orthorhombic Hf2WVO8 in Cmmm, #65 / BLYP / total magnetic moment per atom: 0.25 μ_B/atom
monoclinic CdHfO3 in Cm, #8 / GGA-PBE / conduction-band effective mass: 0.34 m_0
RuPtAg2Al8 in C2 / PET-OMat-S (machine-learned potential) / bulk elastic modulus: 106 GPa
rhombohedral Sb2Te3 in R-3m, #166, under biaxial strain of -1.5% in the (0001) plane / DFT-LDA / V/N: 30.9 A^3/atom; vs experiment: unstrained Sb2Te3 (R-3m): volume = 31.24 Å³/atom (diffraction)
monoclinic TaW3GeSi7 in Cm, #8, +4.5% [010] uniaxial strain / r²SCAN / longest Si bond length in the first coordination shell: 2.721 Å / average transverse strain: -1.015 %
orthorhombic SrMgMn2O5 in Pmmm, #47 / GGA-PBE (remark: not the ground state) / total magnetic moment per atom: 0.76 μ_B/atom
cubic EuPdCdHg in F-43m, #216 / GGA-PBEsol / V/N: 21.5 A^3/atom
hexagonal Ag3Sb in P-6m2, #187, under biaxial strain of -1% in the (0001) plane / GGA-PBE (remark: doubtful) / density of states N(E) averaged over approximately EF ± 0.2 eV: 0.326 states/eV per atom / mean carrier speed at the Fermi energy: 10.13 10⁵ m/s
monoclinic MoCrO6 in Pm, #6 / GGA-PBE (remark: doubtful) / conduction-band effective mass: 3.36 m_0
Pb2SnTiO6 in P4/mmm / SevenNet-l3i5 (machine-learned potential) / V/N: 13.3 A^3/atom
orthorhombic GeSiCSn in Pmn21, #31, +3% [100] uniaxial strain / GGA-PBEsol / longest Si bond length in the first coordination shell: 1.898 Å / average transverse strain: -0.968 %
tetragonal LaYAl2O6 in I-42m, #121, +1% strain along [001], no Poisson relaxation / GGA-PBEsol / E(ε) − E(0): 1.085 meV per atom / uniaxial stress (+ tensile, − compressive): 3.738 GPa
simple cubic Sb, at a pressure of 8 GPa / DFT-LDA / V/N: 25.6 A^3/atom; vs experiment: Sb (Pm-3m) at ambient pressure: volume = 31.55 Å³/atom (diffraction)
hexagonal TiCu in P-6m2, #187, at a pressure of 1.5 GPa / WC / density of states N(E) averaged over approximately EF ± 0.2 eV: 1.142 states/eV per atom / mean carrier speed at the Fermi energy: 2.778 10⁵ m/s
trigonal ordered Ga0.75Al0.25P in P3m1, #156, +2% strain along [0001], no Poisson relaxation / GFN1-xTB (tight binding) / E(ε) − E(0): 3.888 meV per atom / uniaxial stress (+ tensile, − compressive): 2.747 GPa
ZrSSe, sheet, under an in-plane biaxial strain of +2% / GGA-PBE (remark: doubtful) / valence band maximum below the vacuum level: 5.98 eV
CdHgS2 in P-4m2, -1.5% biaxial strain in the (001) plane / MACE-MPA-0 (machine-learned potential) / lowest optical phonon frequency at Γ (imaginary shown as negative): 31.06 cm^-1
tetragonal ordered Hf0.75Ti0.25O2 in P-4m2, #115 / GGA-PBE / theoretical electronic band gap: 2.31 eV
Hf3V2N5 in R-3m, +2% uniaxial strain along [0001] / GGA-PBE / theoretical electronic band gap: 0.00 eV
tetragonal MnCoNi6 in P4/mmm, #123, under biaxial strain of +1.6% in the (001) plane / GGA-PBEsol / V/N: 10.8 A^3/atom
hexagonal La2O3 in P-3m1, -1.5% biaxial strain in the (0001) plane / GGA-PBEsol / V/N: 15.8 A^3/atom; vs experiment: unstrained La2O3 (Ia-3): volume = 18.62 Å³/atom (diffraction)
trigonal ZrNb2N3 in P-3m1, #164 / MACE-MPA-0 (machine-learned potential) / V/N: 11.4 A^3/atom
Ga2PAs in P3m1, -3% biaxial strain in the (0001) plane / PBE0@PBE / theoretical electronic band gap: 2.16 eV; vs experiment: unstrained Ga2PAs (alloy, F-43m): band gap = 2.0 eV (300 K)
orthorhombic CdZnGeO4 in Pmma, #51 / GGA-PBE / V/N: 12.2 A^3/atom